Computed values

Compound	Space group	Case	Method	Remark	Result	experiment
LaSc5O9	Cm	-0.8% uniaxial strain along [010]	r²SCAN	without LO-TO splitting	highest optical phonon frequency at Γ 678 1/cm	-
ordered MgSe0.6Te0.4	Imm2	-	r²SCAN	-	average volume per atom 29.1 Å3/atom	-
CrW3Sb8	P422	-	MACE-MPA-0 (machine-learned potential)	not the ground state	formation enthalpy 0.27 eV atom⁻¹	-
W2Mo2S7Se	P3m1	+1.5% biaxial strain in the (0001) plane, other dimensions held	PET-OMAD-S+D3(BJ) (machine-learned potential)	-	wavenumber of the lowest-lying optical phonon at the Brillouin zone centre (negative if imaginary) 21.60 1/cm	-
La2Ni	I4/mcm	-	LDA	-	density of states N(E) averaged over approximately EF ± 0.2 eV 1.054 states/eV per atom	-
K2LiI2Br	Immm	-	r²SCAN	-	effective mass of electrons 0.35 m_0	-
TlSnGaF6	P3	-	r2SCAN+rVV10	-	average volume per atom 15.4 Å3/atom	-
Sb3AlSe2S2Te2	Cm	-	r2SCAN+D3(BJ)	without LO-TO splitting	highest optical phonon frequency at Γ 357 1/cm	-
AlInSbBi	Pmm2	-	PBEsol	-	formation enthalpy 0.00 eV atom⁻¹	-
Pd5InSe	P4/mmm	-	LDA	doubtful: it includes the strain energy of another functional's geometry	formation enthalpy -0.36 eV atom⁻¹	-
LiBiTi2O6	Pmm2	-	SevenNet-l3i5 (machine-learned potential)	-	average volume per atom 13.7 Å3/atom	-
Ra2LaSbO6	R-3	on the lattice of Ra2LaBiO6	r²SCAN	doubtful	static relative permittivity 33.0	-
Cu7In	Fm-3m	on the lattice of Pt7In	r²SCAN	-	EPC constant λ 0.679; electron mean free path λ (300 K) 6.815 nm	-
BaLaNO	R3m	-	PBEsol+D4	doubtful: the cell's symmetry or starting geometry may have kept it from a lower structure	wavenumber of the lowest-lying optical phonon at the Brillouin zone centre (negative if imaginary) 52.97 1/cm	-
AgSiP	R3m	-	HSE06	-	lattice parameter a 3.482 angstrom; c 17.78 angstrom; mass per unit volume 4.453 g/cm3; average nearest-neighbor distance ⟨dNN⟩ 2.324 angstrom	-
Bi2Se3 (dibismuth triselenide)	P21/m	-3% biaxial strain in the (100) plane	r²SCAN	-	average volume per atom 31.0 Å3/atom	unstrained Bi2Se3 (R-3m): volume = 28.38 Å³/atom (diffraction)
h-BN	P63/mmc	+3% shear strain between [11-20] and [1-100]	rVV10	-	theoretical lowest direct band-gap energy E_dir 4.552 eV	BN (hexagonal (h-BN), P63/mmc): smallest direct gap = 6.45 eV (film, doped, 300 K, photocurrent excitation spectroscopy)
Ag2Ga2STe3	C2	at 3 GPa	HISS+SOC	-	average volume per atom 26.6 Å3/atom	-
Sr2CaF6	Immm	-	HSE06+BSE	-	binding energy E_bind of the lowest momentum-direct exciton 1.364 eV; energy of the lowest optically active exciton 7.798 eV; 589 nm refractive index with excitonic contributions included 1.551	-
AlClBrI	P21/m	-	HSE06+D3	-	mass per unit volume 2.755 g/cm3; average nearest-neighbor distance ⟨dNN⟩ 2.207 angstrom; lattice parameter a 6.947 angstrom; lattice constant b 7.247 angstrom; c 7.349 angstrom; lattice angle β of the conventional cell 118.7 °	-
YAl2 (yttrium dialuminide)	P63/mmc	-	BEEF-vdW	doubtful: the average over energy may be far from the value at the Fermi level itself, and can even change the other way	density of states N(E) averaged over approximately EF ± 0.4 eV 0.572 states/eV per atom	-
Ca2O5I	C2	-	r²SCAN	-	wavenumber of the lowest-lying optical phonon at the Brillouin zone centre (negative if imaginary) 141.8 1/cm	-
Sr2CuZnN	P4/mmm	-	vdW-DF3-opt2	-	average volume per atom 21.3 Å3/atom	-
LuTaN2O	Ima2	-	WC	-	theoretical lowest direct band-gap energy E_dir 1.505 eV	-
Cu2CdSiSe2Te2	C2	-	PBEsol	-	mass per unit volume 5.771 g/cm3; average nearest-neighbor distance ⟨dNN⟩ 2.438 angstrom; lattice parameter a 12.62 angstrom; lattice constant b 5.897 angstrom; c 5.883 angstrom; lattice angle β of the conventional cell 116.5 °	-
ZnPb3S3Se	R3m	on the lattice of SnPb3S3Se	PBEsol	-	wavenumber of the lowest-lying optical phonon at the Brillouin zone centre (negative if imaginary) -44.96 1/cm	-
BaAuInGa2	Imm2	-	LAK	doubtful: it includes the strain energy of another functional's geometry	formation enthalpy -0.52 eV atom⁻¹	-
LiI (lithium iodide)	P-3m1	-	vdW-DF2	-	theoretical lowest direct band-gap energy E_dir 3.851 eV	LiI (Fm-3m): band gap = 6.0 eV
hexagonal hafnium diboride	-	+3% uniaxial strain along [11-20], other dimensions held	rev-vdW-DF2	without LO-TO splitting	highest optical phonon frequency at Γ 787 1/cm	-
ordered Cs0.6Li0.4Cl	Imm2	-	r²SCAN	without LO-TO splitting	highest optical phonon frequency at Γ 409 1/cm	-
Sn2Ge3SiN8	R3m	-	r²SCAN	-	effective mass of electrons 0.24 m_0	-
Ni2In	Fd-3m	-	r²SCAN	-	lattice parameter a 6.879 angstrom; mass per unit volume 9.475 g/cm3; average nearest-neighbor distance ⟨dNN⟩ 2.572 angstrom	-